Computed values

We ran optPBE-vdW on ScNa2BO4 (space group I-4) and found that its mean electron mass is 0.54 electron masses.
When LaPdGa (space group C2/m) is calculated with HSE06, the calculated band gap is 0.00 eV.
When Ga6P5As (space group Pmm2) is calculated with r2SCAN, the lattice constant a is 3.880 Å, the lattice constant b is 11.65 Å, the lattice constant c is 5.482 Å, the density is 4.345 g/cm³ and the mean distance to the nearest neighbour is 2.367 Å.
When PdPtFe2 (space group P4/mmm) ((001)-plane biaxial strain: +2.4%) is calculated with LDA, the net moment is 1.59 μB per atom.
We ran r2SCAN on W2InCsO8 (space group P-3m1) and found that its lattice constant a is 5.901 Å, its lattice constant c is 8.116 Å, its density is 5.044 g/cm³ and its mean distance to the nearest neighbour is 1.922 Å.
We ran HSE06 on AlRh2Ni (space group P4/mmm) and found that its calculated band gap is 0.00 eV.
Experimentally, GaAgO2 (Pna21) has a volume of 13.59 Å³/atom (293 K, diffraction). We ran PBEsol on alpha-GaAgO2 (space group R-3m) and found that its volume is 11.9 Å³ per atom.
When Al2PdY (space group Cmcm) is calculated with PBEsol, the bulk modulus is 100 GPa.
We ran DD-r2SCANH on Mg3HgTe3Se (space group R3m) and found that its calculated band gap is 2.37 eV.
We ran evGW@r2SCAN on AlGaMgSeSTe2 (space group P1) ((010)-plane biaxial strain: +0.5%) and found that its calculated smallest direct gap is 3.582 eV.
We ran SevenNet-l3i5 (machine-learned potential) on AgPt5Pd3 (space group Imm2) and found that its energy of formation is -0.02 eV per atom.
We ran PBEsol on Al4NP2Bi (space group P-4m2) and found that its bulk modulus is 84 GPa.
We ran EAM (force field) on TaTi5 (space group P-62m) (remark: doubtful: the cell is unstable against strain in DFT) and found that its elastic constant C44 is 32.80 GPa, its Poisson's ratio (Hill average) is 0.368, its longitudinal speed of sound in a polycrystal is 4.818 km/s, its transverse speed of sound in a polycrystal is 2.203 km/s and its elastic Debye temperature is 283.2 K.
When HfYP2 (space group R-3m) is calculated with PBEsol (remark: without LO-TO splitting), the top optical phonon is 352 cm⁻¹.
When AuK5O2Te (space group P4/mmm) is calculated with HSE06, the volume is 30.1 Å³ per atom.
We ran r2SCAN+rVV10 on MnNiRhTa (space group I-4m2) (remark: not the ground state) and found that its volume is 13.7 Å³ per atom.
We ran r2SCAN+D3(BJ)-ATM on Ga3SiCN3 (space group Pm) (remark: without LO-TO splitting) and found that its top optical phonon is 803 cm⁻¹.
We ran PET-MAD-S 1.6 (machine-learned potential) on MgPb4S5 (space group R-3m) (lattice parameters set to Pb4CdS5 values) (remark: without LO-TO splitting) and found that its top optical phonon is 296 cm⁻¹.
When TlO3Br (space group R3m) is calculated with PBEsol, the volume is 17.4 Å³ per atom.
When HfZnO3 (space group R3c) is calculated with MACE-MPA-0 (machine-learned potential) (remark: doubtful), the bulk modulus is 187 GPa.
When HgSbP (space group Cm) (uniaxially strained by +1.6% along [010], zero transverse strain) is calculated with HSE12s, the density of states within about 0.2 eV of the Fermi level is 0.063 states/eV per atom.
When PbCdAgNaO4 (space group I-4) is calculated with PBEsol, the bulk modulus is 72 GPa.
Measurements on AlFe2B2 (Cmmm) find a saturation moment per atom of 0.48 μB (2 K, saturation magnetisation). We ran OFR2 on AlFe2B2 MAB phase and found that its net moment is 0.55 μB per atom.
We ran AM05 on ScAuO2 (space group P63/mmc) (+0.5% biaxial strain in the (0001) plane) and found that its hole mass (harmonic mean over directions) is 0.650 m_e.
When BeK4P2 (space group R-3m) is calculated with PET-OMat-S (machine-learned potential), the energy of formation is -0.39 eV per atom.
We ran PBEsol on Cd2Mg2STe3 (space group Amm2) and found that its bulk modulus is 42 GPa.
We ran r2SCAN on IrRuTiMg (space group F-43m) ((111)-plane biaxial strain: +2%) and found that its density of states within about 0.2 eV of the Fermi level is 0.659 states/eV per atom, its mean Fermi velocity is 4.658 10⁵ m/s, its energy relative to the unstrained cell is 11.56 meV/atom and its mean in-plane stress, positive in tension is 6.255 GPa.
When Zn2SnS4 (space group I-42m) is calculated with PET-OMat-S (machine-learned potential), the elastic constant C44 is 31.26 GPa, the highest zone-centre vibration of the computed cell is 333.7 cm⁻¹, the Poisson's ratio (Hill average) is 0.242, the longitudinal speed of sound in a polycrystal is 4.101 km/s, the transverse speed of sound in a polycrystal is 2.394 km/s and the elastic Debye temperature is 276.7 K.
When Ag2SrSe2 (space group I4/mmm) is calculated with PET-OMAD-S+D3(BJ) (machine-learned potential), the lowest optical phonon at the zone centre (negative if imaginary) is 58.93 cm⁻¹.
When TiSi6C7 (space group R3m) is calculated with HISS+SOC, the calculated band gap is 1.81 eV.
We ran HSE03 on Ga2Zn2LaBa (space group P-3m1) (remark: without LO-TO splitting) and found that its top optical phonon is 178 cm⁻¹.
When Na3KCs2H4F2 (space group C2) is calculated with PBEsol, the mean electronic relative permittivity is 2.816 and the long-wavelength refractive index (mean over directions) is 1.678.